NbCoPb [#216] was studied in GGA-PBE (remark: doubtful: it includes the strain energy of another functional's geometry), where its E_form equals 0.15 eV atom⁻¹.
Within GGA-PBE, a two-dimensional structure of TaMoS4 is found to have an E_vac − E_F of 5.98 eV.
A two-dimensional structure of TlInAl2Br8 [#2] (layer count 1) was studied in LDA, where its electron effective mass equals 0.58 m_0.
Within TPSS, a neutral Be monovacancy (V_Be) (next to 3 P) in K2Be2AsP [#187] (pure-element reservoirs, 24-atom supercell) (remark: doubtful: it includes the strain energy of another functional's geometry) is found to have a defect formation energy of 2.08 eV.
FeCo4 [C2/m] was studied in PET-OMat-S (machine-learned potential) (remark: without LO-TO splitting), where its maximum zone-center phonon frequency (no LO-TO splitting) equals 265 1/cm.
A two-dimensional structure of GeBi2Te4 [#160] (layer count 1) was studied in rev-vdW-DF2 (remark: doubtful), where its cleavage energy equals 0.38 J m-2.
The (1 1 0) face of zinc-blende GaN (8.0 Å thick layer) was studied in PET-OMat-S+D3(BJ) (machine-learned potential), where its E_surf equals 2.14 J m-2.
A substitutional Hg impurity at the In site (Hg_In) (site 2 of 2) in In3AlN2P2 [#35] (8.33% Hg-doped) was studied in GGA-PBE, where its density of states within about 0.4 eV of the Fermi energy equals 0.140 states/eV per atom.
The (0001) face of Fe3Sn [#194] (4.3 Å thick layer) was studied in r²SCAN (remark: doubtful: it includes the strain energy of another functional's geometry), where its E_surf equals 1.28 J m-2.
A substitutional N impurity at the O site (N_O) (3-fold site) in monoclinic ZrO2 (substituted fraction x = 1/16) was studied in GGA-PBEsol, where its total spin moment m_s of the cell equals 1 μ_B and its highest spin moment of any atom equals 0.571 μ_B.
The (1 0 0) face of LaPd2Sb2 [#129] (4.7 Å thick layer) was studied in GGA-PBE, where its E_vac − E_F equals 4.27 eV.
Within LDA, the (0001) face of A-type Y2O3 [#164] (17.4 Å thick layer) is found to have an electron affinity of 2.53 eV. Experiment gives Y2O3 (Ia-3) an electron affinity of 1.84 eV.
The (1 0 0) face of FeTeS [#31] (7.2 Å thick layer) was studied in LDA+U (remark: doubtful: so small a gap may close between the k-points), where its calculated band gap equals 0.07 eV.
Ni2CuAl [#25] was studied in GGA-PBEsol, where its mean atomic volume equals 11.3 Å^3/atom.
A substitutional Nb impurity at the vanadium site (Nb_V) in TaV4Mo [#216] (substituted fraction x = 1/16) was studied in GGA-PBE (remark: doubtful: the average over energy may be far from the value at the Fermi level itself, and can even change the other way), where its density of states within about 0.4 eV of the Fermi energy equals 0.688 states/eV per atom.
Within SevenNet-0+D3(BJ) (machine-learned potential), a sheet of 2H-SnS2 [P-3m1] (3 layers) is found to have a cleavage energy of 0.29 J m-2.
In [#229] was studied in GGA-PBE, where its density of states within about 0.4 eV of the Fermi energy equals 0.483 states/eV per atom, its directionally averaged bare plasma frequency equals 9.899 eV and its ⟨ρλ⟩ (orientational average) equals 7.504 10⁻¹⁶ Ω m². As measured, In (I4/mmm) has a plasma energy of 10.9 eV (unrestricted Drude plus two-Lorentz fit).
The (111) surface of L12 ScAl3 [Pm-3m] (11.8 Å film) was studied in GGA-PBE (remark: doubtful: it includes the strain energy of another functional's geometry), where its E_surf equals 1.26 J m-2.
Within r²SCAN, the (1 0 0) face of B3Al2As5 [#5] (16.5 Å thick layer) is found to have a calculated smallest direct gap of 1.104 eV.
Within HSE06@PBE, the (001) surface of ZnWO4 [P2/c] (10.0 Å film) is found to have a valence band maximum below the vacuum level of 9.02 eV.
The (100) surface of Zn5S3Se2 [C2] (8.6 Å film) was studied in GGA-PBEsol, where its electron affinity equals 4.21 eV.
Sn2Ge2SeS2Te [#6] was studied in rev-vdW-DF2 (remark: doubtful: the gap is so narrow that the bands may be inverted), where its electron effective mass equals 0.31 m_0.
Within GGA-PBE, a substitutional Fe impurity at the Zn site (Fe_Zn) in hexagonal ZnSe (5.56% Fe doping, +2% biaxial strain in the (0001) plane) is found to have a length of lattice vector a of 4.131 Å, a cell length c of 6.571 Å, an average of the 4 shortest interatomic distances from the doping site of 2.480 Å and a relative variation of the volume per atom of -0.139 %.
Within GGA-PBEsol, the (11-20) face of W2CSi [#187] (10.4 Å thick layer) is found to have an E_vac − E_F of 4.56 eV.
Within r²SCAN+rVV10, a neutral Pd-on-Cu antisite defect (Pd_Cu) (site 2 of 2) in PdCu3 [#123] (Pd-rich chemical potentials, 32 atoms per supercell, biaxial ε_∥ = -2% in (001)) (remark: doubtful: it includes the strain energy of another functional's geometry) is found to have a defect formation energy of 0.20 eV.
Within GGA-PBEsol, a neutral H interstitial defect (H_i) in BaMg4Si3 [#123] (32 atoms per supercell) is found to have a density of states within about 0.4 eV of the Fermi energy of 0.197 states/eV per atom.
Within r²SCAN, CaMgCr4O8 [#216] (remark: not the ground state) is found to have a magnetization M of 0.86 μ_B/atom.
Within HSE, a two-dimensional structure of monoclinic CrCl3 (thickness of 2 layers) is found to have an electron affinity of 4.49 eV.
Se substituting for Cl in CaFCl [Pmmn] (under +1.2% of biaxial strain in the (100) plane, 25% Se) was studied in GGA-PBE, where its length of lattice vector a equals 3.949 Å, its unit-cell parameter b equals 3.952 Å, its cell length c equals 7.042 Å, its average of the 13 shortest interatomic distances from the doping site equals 3.226 Å and its relative variation of the volume per atom equals 1.846 %.
The (1 0 0) face of α-TiO [#12] (9.7 Å thick layer) was studied in CHGNet 0.3.0 (machine-learned potential), where its E_surf equals 0.74 J m-2.
Within GGA-PBEsol, Ga substituting for Al (next to 4 P) in Al3P2As [P3m1] (1 in 12) is found to have a length of lattice vector a of 3.917 Å, a cell length c of 9.589 Å, an average of the 4 shortest interatomic distances from the doping site of 2.380 Å and a relative variation of the volume per atom of -0.116 %.
Within GGA-PBE, breithauptite (NiSb) [#194] is found to have a density of states within about 0.2 eV of the Fermi energy of 0.541 states/eV per atom and a mean carrier speed at the Fermi energy of 5.986 10⁵ m/s.